First-principles data

Compound	Symmetry	System	lab value	Functional	Remark	Result
monoclinic Cr5CsS8	C2/m, monoclinic	V_Cr[0] (site 3 of 3), 28-atom cell, μ_i = μ_i(pure element)	-	HSE06	not the ground state; doubtful: it includes the strain energy of another functional's geometry	energy of formation 5.38 eV
monoclinic ordered TiSi0.75Ge0.25	P2/m, monoclinic	V_Si[0] (site 3 of 3), 32-atom cell, μ_i = μ_i(pure element)	-	rMS-RPBEl	doubtful: it includes the strain energy of another functional's geometry	energy of formation 2.14 eV
rhombohedral Sb2Se2Te	R3m, rhombohedral	-	a = 4.112, c = 29.495 Å (diffraction)	rVV10	-	lattice constant a 4.215 angstrom; c 29.30 angstrom
tetragonal Al2Y	I41/amd, tetragonal	-	-	mBEEF	-	volume 20.2 A^3/atom
rhombohedral MnO6Ti2Zn	R3, rhombohedral	-	-	r2SCAN	-	highest spin moment of any atom 4.237 μ_B
monoclinic InS3Sc	Cc, monoclinic	P_S (next to 2 In and 1 Sc), 1 in every 18 substituted	-	r²SCAN+D3(BJ)	-	substitution energy E_sub 2.64 eV
tetragonal HfIr2Sc(100) surface	I4/mmm, tetragonal	film thickness 6.6 Å	-	PET-OMAD-S (machine-learned potential)	-	γ_surf 1.92 J/m^2
monoclinic S2Zr(100) surface	P21/m, monoclinic	film thickness 4.8 Å	-	HISS	-	conduction band minimum below the vacuum level 4.76 eV
Sn2SiGe3	I-4m2	(100) surface, 4.2 Å film, hydrogen-capped	-	r2SCAN	-	conduction band minimum below the vacuum level 3.48 eV
monoclinic O6RuScSr2	C2/m, monoclinic	V_O[0] (5-fold site), 30-atom supercell	-	r2SCAN	not the ground state	average displacement of first-nearest-neighbor atoms away from the defect site 0.016 angstrom; maximum change in position of a host atom 0.204 angstrom
Cd2Zn2S3Se	R3m	(11-20) surface, 6.0 Å film	-	HSE06	-	calculated VBM–CBM gap 2.85 eV
rhombohedral CdHg3Te5Zn	R3m, rhombohedral	Sb_Te (site 4 of 5), 1 in every 20 substituted	-	PET-OMat-S (machine-learned potential)	-	substitution energy E_sub 1.19 eV